## SnPtTeSSe2, neutral Te vacancy in a sheet, 36-atom cell
DFT-PBEsol results
remark: doubtful
E_vac − E_CBM: 4.7 eV

## CdZnS2 (P3m1), (11-20) surface, 7.9 Å film
HSE06@PBE results
E_vac − E_CBM: 3.7 eV

## Sc2F3Br3 (R3), atomically thin sheet, number of layers: 5
PBE+D3(BJ) results
remark: doubtful
E_vac − E_CBM: 3.2 eV

## wurtzite boron nitride, (11-20) slab, t_film = 7.7 Å
DFT-r2SCAN results
E_vac − E_CBM: 2.4 eV
measured: BN (cubic, F-43m): electron affinity -0.3 eV

## rutile titanium dioxide, (100) slab, t_film = 11.5 Å
DFT-PBE results
E_vac − E_CBM: 5.6 eV
measured: TiO2 (rutile, P42/mnm): electron affinity 4 eV (single crystal, vacuum-reduced n-type, derived using Au work function 4.9 eV, Au Schottky barrier height)

## 4H-gallium selenide, atomically thin sheet, number of layers: 3
PBE+D3(BJ) results
E_vac − E_CBM: 4.1 eV
measured: GaSe (phase not stated): electron affinity 3.35 eV

## zinc titanium oxide Zn2Ti3O8 (R-3m), (0001) slab, t_film = 9.4 Å
RPBE results
E_vac − E_CBM: 4.0 eV

## wurtzite indium arsenide (P63mc), (11-20) slab, t_film = 12.9 Å
DFT-r2SCAN results
E_vac − E_CBM: 4.1 eV
measured: InAs (zincblende, F-43m): electron affinity 4.9 eV (298 K)

## indium gallium arsenide In2GaAs3 (Imm2), (100) slab, t_film = 4.2 Å
AM05 results
E_vac − E_CBM: 3.3 eV

## W2S3Se (Cm), atomically thin sheet, number of layers: 2
DFT (LDA) results
remark: doubtful
E_vac − E_CBM: 3.8 eV

## yttrium scandium nitride YSc2N3 (Cmcm), (001) slab, t_film = 4.7 Å
DFT-PBE results
E_vac − E_CBM: 2.4 eV

## hafnium oxide, (001) slab, roughly 8 Å in thickness, outermost Hf sites occupied by W
RPBE results
E_vac − E_CBM: 3.4 eV

## cadmium zinc telluride Cd4ZnTe5 (R3m), (11-20) slab, t_film = 4.5 Å
optB88-vdW results
E_vac − E_CBM: 3.4 eV

## gallium aluminum arsenide GaAl2As3 (Imm2), (100) slab, t_film = 4.1 Å
HSE06@PBE results
E_vac − E_CBM: 3.4 eV

## barium aluminum telluride BaAl2Te4 (I422), (100) slab, t_film = 4.2 Å
PBE+D4 results
E_vac − E_CBM: 3.2 eV

## Na2HCl, (11-20) film, about 7 Å thick ({110} on the underlying cubic axes), with F for the outermost Cl
DFT-PBE results
E_vac − E_CBM: 1.1 eV

## potassium platinum silicide K2PtSi2 (P-3m1), (11-20) slab, t_film = 5.7 Å
revPBE results
E_vac − E_CBM: 2.4 eV

## hafnium titanium sulfide Hf2TiS6 (C2/m), atomically thin sheet, 1-layer slab
DFT-PBEsol results
E_vac − E_CBM: 5.7 eV

## yttrium aluminum nitride Y3AlN4 (R-3m), (11-20) slab, t_film = 6.7 Å
DFT-PBE results
E_vac − E_CBM: 1.8 eV

## lithium indium telluride (P3m1), (11-20) slab, t_film = 9.0 Å
PBE+D3(BJ) results
E_vac − E_CBM: 4.4 eV

## magnesium cadmium chloride MgCdCl4, neutral Mg monovacancy in a sheet, simulation box of 24 atoms
HSE03 results
E_vac − E_CBM: 8.3 eV

## HZO (Pc), (010) slab, t_film = 15.7 Å
DFT (LDA) results
E_vac − E_CBM: 4.0 eV

## germanium monosulfide (R3m), atomically thin sheet, number of layers: 2
rev-vdW-DF2 results
remark: doubtful
E_vac − E_CBM: 5.1 eV
measured: GeS (Pnma): electron affinity 4.11 eV (photoemission ionisation energy minus band gap)

## diaspore (HAlO2) (Pnma), (110) slab, t_film = 6.9 Å
DFT-PBE results
E_vac − E_CBM: 2.8 eV